crystal, symmetry, case, theory, result, measured
Na2PdSe2, Cmc21, -, HSE06 hybrid DFT, theoretical bandgap energy 1.55 eV, -
Gd3CHSe2, P63/mmc, -, DFT (PBE), ΔHf -1.25 eV/atom, -
KSbP2Se6, P21, -, r2SCAN+rVV10, total magnetic moment per atom 0.00 μB per atom, -
Tl2BaCu2Se5, P2221, -, HSEsol, theoretical bandgap energy 0.44 eV, -
AgBiP2Se6, R-3, -, r2SCAN meta-GGA, ΔHf -0.25 eV/atom, -
CsAgTe, Cmcm, -, r2SCAN+rVV10, mean atomic volume 40.8 Å³/atom, -
NaAgFe2O4, P21, -, r2SCAN+U, mean atomic volume 13.8 Å³/atom, -
diarsenic trioxide, P41212, -, r2SCAN+D4, mean atomic volume 15.8 Å³/atom, As2O3 (P21/c): volume 16.56 Å³/atom (diffraction)
CsCuF3, I4/mcm, -, HSE06 hybrid DFT, theoretical bandgap energy 4.94 eV, -
CuInGeSe4, I-4, -, r2SCAN+rVV10, density ρ 5.35 g/cc; decomposition energy (negative if stable) -4 meV per atom; cohesive energy 3.54 eV/atom, -
CsWCl4, P4/mmm, -, r2SCAN+U+rVV10, mean atomic volume 31.9 Å³/atom, -
La2CrO4, I4/mmm, -, r2SCAN+U, total magnetic moment per atom 0.00 μB per atom, -
KInTe2, I4/mcm, element: K, "PBEsol, harmonic", "lowest Γ-point optical phonon frequency (PBEsol, negative if imaginary) 46 cm⁻¹; PBEsol maximum zone-center phonon frequency without the nonanalytic term 184 cm⁻¹; lowest cell-doubling zone-boundary phonon frequency from PBEsol (imaginary frequencies given as negative) 26 cm⁻¹; PBEsol minimum phonon frequency ω_min (negative if imaginary, otherwise set to 0) 0 cm⁻¹; highest phonon frequency calculated with PBEsol 187 cm⁻¹; average phonon wavenumber in GGA-PBEsol 96 cm⁻¹", -
alpha-Sr2CrO4, I4/mmm, -, "r2SCAN linear response, Monte Carlo", AFM transition temperature T_N from linear-response Jij 82 K, "Néel temperature 117 K (K2NiF4 type, powder, muon spin rotation)"
La3TaSb2As3, P63/mcm, -, r2SCAN meta-GGA, total magnetic moment per atom 0.00 μB per atom, -
SrCa2SiH2, Pnma, -, DD-r2SCANH with spin-orbit coupling, DD-r²SCANH Eg(min. direct) − Eg(fundamental) 0.00 eV, -
Cu4Mn3O8, P2/m, -, DFT (PBEsol), largest atom-resolved magnetic moment 2.05 Bohr magnetons; μ_0M_s 0.48 T; unsigned degree of spin polarisation at EF 67 %; energy of the lowest non-ferromagnetic order relative to the ferromagnetic state 5 meV per magnetic atom, -
ilmenite-type CaPbO3, R-3, "(0001) surface, against: water", r2SCAN meta-GGA, IE (semilocal DFT) 4.71 eV; electron affinity (semilocal DFT) 2.63 eV, -
K2BaSnS4, I-42m, -, r2SCAN+rVV10, theoretical Eg^dir 2.93 eV, "K2BaSnS4 (trigonal, R3c): band gap 3.09 eV"
In2CrWO6, R-3, -, r2SCAN meta-GGA, ΔHf -1.75 eV/atom, -
2H-cadmium(II) iodide, -, -, r2SCAN+rVV10, density ρ 5.65 g/cc; decomposition energy (negative if stable) -80 meV per atom; cohesive energy 2.12 eV/atom, "density 5.67 g/cm³ (α (C6)), cohesive energy 126 kcal/mol, or 1.821 eV per atom (CdI2 type)"
Ba2BiI, R-3m, -, HSE06 hybrid DFT, theoretical bandgap energy 1.36 eV, -
Re2OsIrB2, P3m1, no spin, r2SCAN meta-GGA, mean atomic volume 11.7 Å³/atom, -
YMgFeCo, Pmma, -, r2SCAN meta-GGA, mean atomic volume 18.7 Å³/atom, -